First-principles data

At the r²SCAN level, InLuBaO4 (#62) shows a donor level depth E_C − E_D (hydrogenic model) of 27.18 meV, a hydrogenic donor radius of 16.8 Å and a static relative permittivity ε_r screening a point charge of 15.6.
At the r²SCAN+rVV10 level, YOF (R-3m) shows a calculated energy band gap of 5.34 eV. Experiment gives it a band gap of 7.2 eV (powder).
According to r²SCAN, CaMgGa2C6 (P6mm) has a V/N of 13.0 A^3/atom.
At the r²SCAN level, PdSm2BaO5 (#127) shows a modulus of rigidity (G) of 65 GPa and a Young's modulus of 169 GPa.